{"formula": "VOsPt2", "sg": "P4/mmm", "xc": "GGA-PBEsol", "remark": "without LO-TO splitting", "highest phonon wavenumber at q = 0 (without LO–TO splitting) [cm⁻¹]": 206}
{"formula": "BaVN3", "sg": "Cmcm", "case": "at 8 GPa", "xc": "GGA-PBEsol", "lowest zone-centre optic mode frequency (negative when imaginary) [cm⁻¹]": -389.4}
{"formula": "rhombohedral Ge7Si3", "sg": "No. 160", "xc": "GGA-PBEsol", "calculated min. direct gap [eV]": 0.487}
{"formula": "K2In2Si3GeO12", "sg": "P1", "xc": "HSE06 hybrid DFT", "calculated band gap E_g [eV]": 5.16}
{"formula": "monoclinic Au2Te2Se", "sg": "No. 12", "xc": "optB88-vdW", "lowest zone-centre optic mode frequency (negative when imaginary) [cm⁻¹]": 16.44}
{"formula": "wurtzite gallium(III) nitride", "xc": "HSE06 hybrid DFT", "V/N [Å3/atom]": 11.4, "measured": "volume 11.52 Å³/atom (diffraction)"}
{"formula": "cubic MgVFe4", "sg": "No. 216", "xc": "r2SCAN meta-GGA", "remark": "doubtful", "density of electronic states g(E) within roughly 0.2 eV on either side of the Fermi level [states/eV per atom]": 0.358, "spin polarization around the Fermi energy [%]": -6.35, "maximum spin magnetic moment on a single atom [μ_B]": 2.619}
{"formula": "triclinic Ag4Al4S5O3", "sg": "No. 1", "xc": "TASK", "hole eff. mass (directional harmonic avg.) [m₀]": 1.040}